Computed values

SCAN run on matlockite (PbFCl) (space group P4/nmm) finished: electron band mass = 0.46 m_e
DFT (PBEsol) run on Sr3Nb2S7 (space group C2/m), at 1 GPa finished: mean atomic volume = 22.7 Å³ per atom
DFT (PBEsol) run on CrMoN₂ (space group R-3m) (remark: not the ground state) finished: DOS within ~0.2 eV of EF = 0.642 states/eV per atom, average Fermi velocity = 3.660 10⁵ m/s, spin polarization P close to the Fermi level = 38.16 %, maximum local spin moment = 2.504 μB
non-SCC DFTB (tight binding) run on silicon dioxide (SiO₂) (space group Pccn) finished: mean atomic volume = 13.0 Å³ per atom [measured: SiO2 (P3221): volume 12.54 Å³/atom (diffraction)]
r2SCAN meta-GGA run on sodium iron arsenide (NaFeAs) (space group P4/nmm), +2% uniaxial strain along [001] (remark: doubtful) finished: lowest Γ-point phonon frequency excluding acoustic modes (imaginary reported as negative) = 141.6 cm^-1
DFT (PBEsol) run on zincblende gallium(III) phosphide (space group F-43m), +2% biaxial strain in the (110) plane, other dimensions held finished: electron band mass = 0.19 m_e [measured: GaP (F-43m): electron mass 0.25 m_e (n-type, cyclotron mass, B along [100], pulsed-field cyclotron resonance)]
MACE-MPA-0 (machine-learned potential) run on BiRu₂AsO₆ (space group R3) (remark: doubtful: it relaxed to a cell whose proportions differ from the given one's by over 8%) finished: formation energy per atom = -1.02 eV/atom
DFT (PBEsol) run on vanadium metal (V) (space group Im-3m) finished: mean atomic volume = 13.0 Å³ per atom [measured: volume 13.83 Å³/atom (diffraction)]